RuRh₃Co₂ (C2/m, monoclinic), -1.2% biaxial strain in the (001) plane
functional: PBEsol
average volume per atom: 12.3 Å3/atom

TiMoAl6 (P4/mmm), -2.4% biaxial strain in the (001) plane
functional: PBEsol
out-of-plane strain normal to (001): 1.045 %

NbV₃O₈ (Cm, monoclinic)
functional: PBE+U
enthalpy of formation: -2.64 eV per atom

ZrSe₂ (P-3m1, trigonal)
functional: rev-vdW-DF2
incompressibility: 34 GPa

LiInSe2 (Pna21), -3% biaxial strain in the (010) plane, other dimensions held
functional: CHGNet 0.3.0 (machine-learned potential)
E_strain: 9.395 meV atom⁻¹
half-trace of the in-plane stress tensor (compression negative): -1.954 GPa

RbMg₂BO₃F₂ (R32, rhombohedral)
functional: SevenNet-l3i5 (machine-learned potential)
lowest zone-center optical phonon frequency (negative if imaginary): 38.71 1/cm

face-centered cubic Co, +0.75% uniaxial strain along [111]
functional: MEAM (force field)
average volume per atom: 11.1 Å3/atom
observed: unstrained Co (Fm-3m): volume = 11.13 Å³/atom (291 K, diffraction)

HfNbNO₃ (P2₁, monoclinic)
functional: LDA
calculated bandgap: 2.52 eV

SnO₂ (P4₂/nmc, tetragonal)
functional: GW (G0W0@PBE)
calculated bandgap: 2.02 eV
observed: SnO2 (P42/mnm): band gap = 3.5 eV (n-type electrode)

PbZn₃Se₂Te₂ (Pm, monoclinic)
functional: r2SCAN
average volume per atom: 28.9 Å3/atom

body-centered cubic Ti
functional: spline MEAM (force field)
average volume per atom: 17.5 Å3/atom
observed: volume = 17.68 Å³/atom (298 K, diffraction)

hexagonal La₂O₂S, +2.4% biaxial strain in the (11-20) plane
functional: PBEsol
E_strain: 11.38 meV atom⁻¹
half-trace of the in-plane stress tensor (compression negative): 3.995 GPa